Sn3Se (space group Pmm2) | r²SCAN | heat of formation -0.12 eV atom⁻¹
FeCo2Ga (space group Fm-3m) | HSE06 (remark: doubtful: it includes the strain energy of another functional's geometry) | heat of formation -0.32 eV atom⁻¹ [measured: formation enthalpy = -103.2 kJ/mol (powder, 298 K, high-temperature direct synthesis calorimetry)]